AlIrO$_4$ in No. 65
functional: r2SCAN+rVV10
volume: 10 Å³/atom

MnGaGe in P4/nmm, Sn substituting for Ga, 1 in 8
functional: PBEsol
substitution energy: 0.8 eV

W3ReSe4Te4 in Imm2, As substituting for Se (next to 3 W), 25% As
functional: rVV10
density of states within about 0.4 eV of the Fermi level: 0.426 states/eV per atom

AlAgYLa(110) surface in No. 99, thickness t = 7.6 Å
functional: rev-vdW-DF2
work function: 3.4 eV

Ca2HfPbO6 in P21/c
functional: PBEsol
lowest optical phonon at the zone centre (negative if imaginary): 64.16 cm⁻¹

BaGe7P12 in R-3
functional: HSE06
lattice constant a: 12.69 Å
lattice constant c: 9.342 Å
experiment: a = 12.631 Å (powder X-ray diffraction)

MgKSbBr$_4$Cl$_2$ in No. 5
functional: PBEsol
bulk modulus: 14 GPa

SnFe$_2$Sr$_2$BaO$_9$ in No. 164
functional: rMS-RPBEl
largest spin moment on one atom: 3.359 μB

nickel metasilicate(001) surface in No. 15, thickness t = 7.3 Å
functional: r2SCAN
net magnetic moment: 0.4 μB/atom

fluorite-type PtSn2 in Fm-3m, V substituting for Sn, 1 in 16
functional: r2SCAN
lattice constant a: 6.444 Å
mean distance from the doped site to its 4 nearest neighbours: 2.750 Å
change in volume per atom: -1.838 %

orthorhombic BeSiN2 in Pna21, (100) surface, 12.4 Å film
functional: WC
calculated smallest direct gap: 2.487 eV

Pt$_4$Rh$_5$(001) surface in No. 139, thickness t = 7.7 Å
functional: r2SCAN+SOC
work function: 5.4 eV

Ni$_2$Rh$_3$InCo$_{10}$ in No. 6
functional: HSE12s
net magnetic moment: 1.6 μB/atom

Bi$_3$Sb$_2$S in No. 12
functional: HSE06
density of states within about 0.4 eV of the Fermi level: 0.407 states/eV per atom

Ta3Al2C in P4132, Zn substituting for Al, 1 in 8
functional: MS1
substitution energy: 0.1 eV

CoCu3Al4 in P4/mmm
functional: r2SCAN
net magnetic moment: 0.1 μB/atom